When ErCuTe2O6Cl (P21/c) is measured, the volume is 16.42 Å³/atom (293 K, diffraction). Calculations on ErCuTe2O6Cl (space group P21/c) with DFT-r2SCAN yield a V/N of 16.3 Å³ per atom. Calculations on nickel rhodium phosphide (Ni2RhP) (space group Cmcm) with DFT-r2SCAN yield a V/N of 11.5 Å³ per atom. With r²SCAN+rVV10, we obtain for BaCd2As2S6 (space group Cmce) a V/N of 24.3 Å³ per atom. Calculations on intermetallic Y2Fe3Al (space group R-3m) with DFT-r2SCAN yield a V/N of 17.5 Å³ per atom. With DFT-r2SCAN, we obtain for Y2Cu4Ga3Sn (space group P-4m2) a V/N of 17.6 Å³ per atom. Calculations on intermetallic Ta2Ni9Ga (space group P4/mmm) with DFT-r2SCAN yield a V/N of 11.7 Å³ per atom. With DFT-r2SCAN, we obtain for CaZnIn4 (space group Cmcm) a V/N of 24.5 Å³ per atom. Calculations on MgHfCoIr (space group F-43m) with DFT-r2SCAN yield a V/N of 15.4 Å³ per atom. Calculations on hafnium vanadium selenide (HfVSe4) (space group P2/m) with r²SCAN+rVV10 yield a V/N of 23.5 Å³ per atom. Calculations on Na2LuMoO8P (space group Ibca) with DFT-r2SCAN yield a V/N of 14.0 Å³ per atom. Calculations on calcium gallium technetium oxide (Ca2GaTcO6) (space group P21/c) with DFT-r2SCAN yield a V/N of 11.2 Å³ per atom. With r²SCAN+rVV10, we obtain for intermetallic CsSrBi (space group P4/nmm) a V/N of 49.2 Å³ per atom. Calculations on intermetallic Rh12IrPt3 (space group P4/mmm) with DFT-r2SCAN yield a V/N of 14.0 Å³ per atom. Calculations on calcium platinum chloride (CaPtCl6) (space group C2/c) with r²SCAN+rVV10 yield a V/N of 23.9 Å³ per atom. Calculations on Li2C2N8·2H2O (space group P-1) with r²SCAN+rVV10 yield a V/N of 9.8 Å³ per atom. With DFT-r2SCAN, we obtain for intermetallic La2CuAg (space group P4/mmm) a V/N of 25.9 Å³ per atom. Calculations on rubidium neodymium samarium selenide (Rb4Nd3SmSe8) (space group R-3m) with r²SCAN+rVV10 yield a V/N of 32.0 Å³ per atom. Calculations on Y4RuBi (space group C2/c) with DFT-r2SCAN yield a V/N of 28.7 Å³ per atom. Calculations on copper manganese gallium selenide (CuMnGaSe3) (space group Cm) with DFT-r2SCAN yield a V/N of 22.9 Å³ per atom. With r²SCAN+rVV10, we obtain for FrYTe2 (space group R-3m) a V/N of 39.8 Å³ per atom. Calculations on Pb3TeO4I2 (space group Amm2) with DFT-r2SCAN yield a V/N of 22.8 Å³ per atom. Calculations on Rb2SmYTe4 (space group P2/m) with r²SCAN+rVV10 yield a V/N of 37.4 Å³ per atom. With DFT-r2SCAN, we obtain for molybdenum platinum nitride (Mo3PtN) (space group Pm-3m) a V/N of 13.6 Å³ per atom. With DFT-r2SCAN, we obtain for intermetallic Mg4In3Bi (space group Pmma) a V/N of 23.9 Å³ per atom.